Simulation summary

At the CHGNet 0.3.0 (machine-learned potential) level, ordered In0.75Ga0.25P (space group P-43m) shows an atomic volume of 24.5 A^3/atom. According to PET-MAD-S 1.6 (machine-learned potential), Si2CGe (space group P-4m2) (-3% strain applied along the [100] axis) has an atomic volume of 14.7 A^3/atom. At the PBE level, aluminium antimonide shows an atomic volume of 30.1 A^3/atom. As measured, it has a volume of 28.86 Å³/atom (diffraction). According to optB86b-vdW, rock-salt chromium(III) nitride (space group Fm-3m) (remark: not the ground state) has an atomic volume of 8.7 A^3/atom. In the lab, it shows a volume of 8.92 Å³/atom (diffraction).